DFT results

TaW2 (001) (space group Fmmm), 6.7 Å thick by r2SCAN meta-GGA -> mean density of states in a window of roughly ±0.2 eV centred on E_F 0.805 states/eV per atom
Li2TaNbO6 (space group R3) by PET-OMAD-S (machine-learned potential) -> elastic-constant Debye temperature T_D 367.5 K
lithium zinc nitride, (110) slab, approx. thickness 10 Å, In instead of the outermost Li by DFT (PBE) -> electron affinity (EA) 3.24 eV
zincite (zinc(II) oxide), (10-10) face, 8.5 Å thick by DFT (PBE) -> ionisation energy 5.82 eV [measured: ionisation energy 8 eV ((10-10) face)]
ilmenite-type nickel(II) titanate by CHGNet 0.3.0 (machine-learned potential) (remark: not the ground state) -> mean atomic volume 10.4 Å^3/atom [measured: volume 10.08 Å³/atom (diffraction)]
Al7InP6As2 (space group C2), Ru substituting for Al (site 4 of 4), 1 in 14 by DFT (PBE) -> a-axis length 22.94 Å, unit cell dimension b 5.638 Å, unit cell dimension c 5.609 Å, average distance from the dopant site to its 4 nearest neighbors 2.328 Å, change in cell volume per atom -0.578 %
NiCuAl2 (space group P4/mmm), Ga substituting for Al, 6.25% Ga by DFT (PBE) -> mean density of states in a window of roughly ±0.4 eV centred on E_F 0.237 states/eV per atom
Mg2Mn3O8 (space group C2/m) by DFT (PBEsol) -> mean atomic volume 10.0 Å^3/atom
rock-salt yttrium antimonide (001) (space group Fm-3m), 18.3 Å thick by DFT (PBEsol) -> ⟨d_NN⟩ 3.031 Å, geometric slab thickness excluding atomic radii 15.55 Å, minimum interatomic distance 2.972 Å
ScNi3 (space group Pm-3m) by DFT (PBEsol) -> mean density of states in a window of roughly ±0.4 eV centred on E_F 0.988 states/eV per atom, degree of spin polarisation around E_F -23.69 %, largest local magnetic moment (spin contribution) 0.200 μ_B
tantalum(V) nitride (space group Cmcm) by DFT (PBEsol) -> mean atomic volume 12.7 Å^3/atom [measured: volume 12.73 Å³/atom (diffraction)]
GaSb (space group I-4m2), (100) surface, 13.6 Å film by DFT (PBE) -> vacuum work function 4.17 eV [measured: GaSb (F-43m): work function 4 eV (single crystal, (100) face, p-type)]
Al3Ga3PN5 (space group P1) by r2SCAN meta-GGA (remark: doubtful: it includes the strain energy of another functional's geometry) -> enthalpy of formation -0.86 eV/atom
MoGeSi (space group I4mm), W substitutional on Mo, sublattice concentration 1/9 by DFT (PBEsol) -> mean density of states in a window of roughly ±0.4 eV centred on E_F 0.183 states/eV per atom
Mo4SSe3Te4 (space group P3m1), Sb substitutional on Te (site 4 of 4), sublattice concentration 1/12 by MACE-MPA-0 (machine-learned potential) (remark: doubtful: it includes the strain energy of another functional's geometry) -> energy of substitution 0.87 eV
In (space group Im-3m), (110) surface, 15.8 Å film by r2SCAN meta-GGA -> surface formation energy 0.36 J m-2 [measured: In (I4/mmm): mean surface energy 0.6 J/m²]